According to GGA-PBE, the barium calcium titanium oxide BaCaTi₂O₆ in I-42m, no. 121 (on the lattice of SrCaTi2O6) has an electron band mass of 1.12 m_0.
According to PBE+D3(BJ), AuCu3O8 in Amm2 has a mean density of states in a window of roughly ±0.4 eV centred on EF of 0.558 states/eV per atom.
Measurements on Cu (Fm-3m) find a C44 of 75.8 GPa (fcc, single crystal, listed beside 0 K calculations). According to GGA-PBE, copper (Cu) has a single-crystal elastic constant C44 of 79.04 GPa.
According to WC, the hafnium tungsten carbide HfW₃C₂ in P6₃/mmc, no. 194 (+1% biaxial strain in the (0001) plane) has a mean density of states in a window of roughly ±0.4 eV centred on EF of 0.751 states/eV per atom, a strain-induced change in total energy of 3.312 meV per atom and a half-trace of the in-plane stress tensor (compression negative) of 3.976 GPa.
According to SevenNet-0 (machine-learned potential), In2O3 in P-4m2 has an E − E(Ia-3) of 307.7 meV per atom.
In the lab, TiC (Fm-3m) shows a volume of 10.13 Å³/atom (diffraction). According to GGA-PBE, rock-salt TiC in Fm-3m has a V/N of 10 Å^3/atom.
At the LDA level, SnZn₂SeTe₂ in P-3m1, no. 164 shows a V/N of 23 Å^3/atom.
When unstrained BN (hexagonal, AA' stacking, P63/mmc) is measured, the highest zone-centre phonon is 1366 cm⁻¹ (Raman spectroscopy). At the PBE+D3(BJ) level, w-boron nitride (+1.5% biaxial strain in the (0001) plane, other dimensions held) (remark: without LO-TO splitting) shows an ω_max(Γ) of 1102 cm^-1.